Simulation summary

crystal  space group  case  theory  result  experiment
LaIr2B2  Fddd, no. 70  -  r2SCAN  elastic shear modulus 60 GPa; Young's modulus 163 GPa  -
Lu2Cu2Ag  P4/mbm, no. 127  -  r2SCAN  formation energy per atom -0.26 eV/atom  -
BaMg2P2  P-3m1, no. 164  -  r2SCAN  elastic shear modulus 41 GPa; Young's modulus 98 GPa  -
Mg2CdZnSe4  I-42m, no. 121  -  r2SCAN+rVV10  average volume per atom 25.6 Å^3/atom  -
Mn5Co2  R-3m, no. 166  -  r2SCAN  elastic shear modulus 50 GPa; Young's modulus 130 GPa  -
Mg5Pd2  P6_3/mmc, no. 194  -  r2SCAN  average volume per atom 18.8 Å^3/atom  volume = 18.99 Å³/atom (diffraction)
BaGa2Se4  Fddd, no. 70  neutral Vac_Se  r2SCAN+rVV10  net moment change per monovacancy (ΔM_vac) 0.00 μB  -
Nd5Ir3  P4/ncc, no. 130  -  revTPSS  formation energy per atom -0.50 eV/atom  formation enthalpy = -478 kJ/mol, or -0.619 eV per atom (give or take 0.028, by direct synthesis calorimetry)
Zr3SnO8  P1, no. 1  -  DD-r2SCANH with spin-orbit coupling  bandgap difference (lowest direct − fundamental, DD-r2SCANH) 0.02 eV  -
CuZn2AlSe4(102)  I-42m, no. 121  -  RPBE  adsorption energy of atomic hydrogen at the GGA-RPBE level 0.44 eV  -
In5P3Te3  Cm, no. 8  -  HSE06  formation energy per atom -0.34 eV/atom  -
NdScSi  I4/mmm, no. 139  -  r2SCAN  formation energy per atom -0.71 eV/atom  -
NaAgBi  P-6m2, no. 187  -  a learned potential, on slabs that it relaxed and DFT didn't  ⟨γ⟩_Wulff (MLIP-relaxed slabs, not DFT-relaxed) 0.50 J/m²; surface area share of the dominant form in the equilibrium morphology (slabs relaxed by ML potential, not DFT) 55 %; Wulff shape flatness (MLIP-relaxed slabs, no DFT relaxation) 1.59; elongation of the equilibrium crystal shape from slabs relaxed with a machine-learned potential rather than DFT 1; sphericity of the equilibrium crystal shape from slabs relaxed with a machine-learning potential rather than DFT 0.92  -
Mg2InAsN4(010)  Pmn2_1, no. 31  -  r2SCAN  γ_surf 1.35 J/m²  -
Cu2Al2TeSe3  C2  -  the study of doping limits (r2SCAN, against HSE06's band edges)  upper limit of the Fermi level under n-type doping, measured down from the CBM 1.04 eV; EF − EV at the p-type doping limit 0.02 eV; lower of the n-type and p-type doping limits 0.02 eV  -
Ba7Sr8Pb(O2)16  P1, no. 1  -  r2SCAN  average volume per atom 15.7 Å^3/atom  -
defect chalcopyrite HgGa2S4  I-4  -  r2SCAN+rVV10  bulk modulus B 46 GPa  bulk modulus = 48.1 GPa (defect chalcopyrite, powder, high-pressure experiment)
Mg2VO3  P-3m1, no. 164  start: r²SCAN  DFT (r2SCAN)  band gap of the r2SCAN starting point for G0W0 1.95 eV  -
MnWO4  P2/c  -  r2SCAN+U  magnetic moment 0.00 μ_B/atom  -
AgCuHgSiSe4  I-4, no. 82  Bi_Si  the study of a defect (r2SCAN, against HSE06's band edges)  ΔEf of the defect at midgap under optimal growth conditions for its formation 1.28 eV  -
Ta5N6  P6_3/mcm, no. 193  Rh at infinite dilution  r2SCAN  E_sol(Rh) 1.14 eV; solution energy of Rh referenced to its chemical potential at saturation 1.44 eV; ΔV per Rh atom 1.9 Å^3  -
HfTa5Mo6  Immm, no. 71  Ag at infinite dilution  r2SCAN  E_sol(Ag) 0.50 eV; solution energy of Ag referenced to its chemical potential at saturation 0.81 eV; ΔV per Ag atom 2.1 Å^3  -
ScHf4TaGe4  P4/m  face: (1 0 0), rich: Sc  r2SCAN  surface energy of the most stable (100) termination in the Sc-rich limit 1.36 J/m²; work function of the energetically preferred (100) termination in the scandium-rich limit 3.94 eV  -
ZnIn2SnO6(01-12)  R3, no. 146  -  r2SCAN  γ_surf 1.37 J/m²  -